AlTi<sub>2</sub>As (Imm2, no. 44) | PBE | calculated electronic band gap 0.00 eV
GeSi<sub>3</sub> (P3m1, no. 156), point defect As<sub>Ge</sub> (next to 1 Ge and 3 Si), site fraction 1/9 | TPSS (remark: doubtful) | total magnetic moment per cell 0.436 Bohr magnetons | max. atomic spin moment m<sub>s</sub> 0.025 Bohr magnetons
SnMg<sub>2</sub>GeO<sub>6</sub> (R3, no. 146), neutral point defect Vac<sub>Ge</sub>, 40-atom supercell, referenced to the pure elements | PET-OMat-S (machine-learned potential) | formation energy E<sub>f</sub> 10.58 eV
geikielite (MgTiO3) (R-3), (0001) surface, 13.9 Å film | BLYP | E<sub>vac</sub> − E<sub>CBM</sub> 2.22 eV
EuPd2Si2 (I4/mmm), (100) surface, 4.2 Å film | PW91 | total magnetic moment per atom 1.43 μB/atom
CrAuO<sub>2</sub> (R-3m, no. 166), (11-20) facet, slab thickness = 4.6 Å | vdW-DF-C09 | E<sub>vac</sub> − E<sub>VBM</sub> 4.52 eV
Ni | WC | average DOS within approximately ±0.4 eV of the Fermi level 1.479 states/eV per atom | spin polarization near E<sub>F</sub> -62.44 % | max. atomic spin moment m<sub>s</sub> 0.639 Bohr magnetons [lab value: ordered moment = 0.6 μB (fcc, for Ni, 0 K, neutron diffraction)]
CuAgF<sub>4</sub> (P2<sub>1</sub>/c, no. 14), (001) facet, slab thickness = 5.7 Å | PBE | E<sub>vac</sub> − E<sub>CBM</sub> 6.90 eV
tetrataenite (FeNi) | r²SCAN | total magnetic moment per atom 1.72 μB/atom [lab value: FeNi (alloy, Fm-3m): saturation moment per atom = 1.64 μB (magnetic induction)]
BaZrO3 (P4/mmm), neutral Ba vacancy, under +1.5% of biaxial strain in the (001) plane, 30-atom cell | WC (remark: doubtful: the moment doesn't fit the electron count, so bands are partly filled on this k-mesh) | total magnetic moment per cell 1.87 Bohr magnetons | max. atomic spin moment m<sub>s</sub> 0.156 Bohr magnetons
K2Na3CuSb2 (R3m) | SevenNet-0 (machine-learned potential) | Voigt–Reuss–Hill shear modulus 6.37 GPa | Young's modulus E in the Hill approximation 16.88 GPa | Γ-point frequency of the computational cell's topmost phonon branch 237.6 cm⁻¹ | E<sub>mix</sub> (ref. K<sub>5</sub>CuSb<sub>2</sub> and Na<sub>5</sub>CuSb<sub>2</sub>, both R-3m) -21.02 meV/atom | polycrystalline Poisson's ratio ν (Hill average) 0.326 | longitudinal sound speed in the polycrystalline material 2.815 km/s
Ga4AlAs5 (Imm2), neutral Cu interstitial, 30-atom cell | SCAN | calculated widest band gap in the vicinity of the Fermi level 0.903 eV | calculated highest occupied to lowest unoccupied eigenvalue gap 0.000 eV [lab value: Al0.2Ga0.8As (alloy, F-43m): band gap = 1.7 eV (film, host layers of quantum well solar cell)]
Si<sub>2</sub>COS (Cc, no. 9) | r²SCAN0 | calculated electronic band gap 4.69 eV
TaHfSe<sub>4</sub> (P2/m, no. 10), 2D form, 2-layer slab | optB86b-vdW | electron work function 4.99 eV
Al<sub>2</sub>AsBi (P3m1, no. 156), (11-20) facet, slab thickness = 8.6 Å | LAK | E<sub>vac</sub> − E<sub>VBM</sub> 4.80 eV
SnMg<sub>4</sub>GeSi<sub>2</sub>N<sub>8</sub> (P1, no. 1) | PET-OMAD-S (machine-learned potential) | B<sub>0</sub> 153 GPa
Sb<sub>3</sub>Ga<sub>3</sub>Se<sub>6</sub>TeS<sub>2</sub>, 2D form | PBEsol | average electron effective mass 0.32 m0
NbSiC<sub>2</sub> (R3m, no. 160), (11-20) facet, slab thickness = 4.8 Å | r²SCAN | electron work function 4.22 eV
Al3N2As (P3m1), (11-20) surface, 9.8 Å film | PBE | calculated electronic band gap 0.00 eV
Ca4PAsI2 (C2/m), (010) surface, 8.7 Å film | PBE | surface energy 0.65 J/m^2
Re<sub>2</sub>SiGe (P2<sub>1</sub>, no. 4), (100) facet, slab thickness = 4.9 Å | PBEsol | average DOS within approximately ±0.2 eV of the Fermi level 0.749 states/eV per atom
Al<sub>2</sub>GaInP<sub>4</sub> (Pm, no. 6) | MACE-MPA-0 (machine-learned potential) | cell volume per atom 22.2 Å3/atom
Al, (110) facet, slab thickness = 9.9 Å | r²SCAN (remark: doubtful: it includes the strain energy of another functional's geometry) | surface energy 1.14 J/m^2 [lab value: Al (fcc, Fm-3m): mean surface energy = 1.1 J/m²]
WMoSeTe3 (P3m1), neutral Cu interstitial, 24-atom cell | rev-vdW-DF2 | maximum host-atom displacement 0.127 Å
TaV2MoO6 (R3) | PBEsol (remark: doubtful) | cell volume per atom 10.4 Å3/atom
elpasolite YNaCs<sub>2</sub>F<sub>6</sub> | PBEsol | calculated widest band gap in the vicinity of the Fermi level 7.082 eV | calculated highest occupied to lowest unoccupied eigenvalue gap 7.082 eV
SiAsPO<sub>7</sub> (P2<sub>1</sub>, no. 4) | MACE-MPA-0 (machine-learned potential) | cell volume per atom 10.5 Å3/atom
Al<sub>5</sub>Cu<sub>3</sub>Ni<sub>2</sub> (Cm, no. 8) | PBEsol | a-axis length 11.80 Å | lattice constant b 3.994 Å | lattice parameter c 6.653 Å | theoretical density 5.596 g/cm³ | avg. NN distance r<sub>NN</sub> 2.425 Å | conventional unit cell angle β 123.0 degrees
TaWMo2P4 (Amm2), neutral P vacancy (next to 3 Mo, 2 Ta and 1 W), 24-atom cell | PBEsol | average DOS within approximately ±0.4 eV of the Fermi level 0.533 states/eV per atom
NaYF4 (R-3m) | PET-MAD-S 1.6 (machine-learned potential) | cell volume per atom 13.8 Å3/atom
In<sub>2</sub>PAs (P-4m2, no. 115), neutral point defect P<sub>In</sub>, supercell of 32 atoms | PBE | average outward movement of the atoms coordinating the defect site -0.128 Å | maximum host-atom displacement 0.160 Å
ScInN<sub>2</sub> (Cm, no. 8), (010) facet, slab thickness = 8.9 Å | r²SCAN+D3(BJ)-ATM | E<sub>vac</sub> − E<sub>VBM</sub> 4.62 eV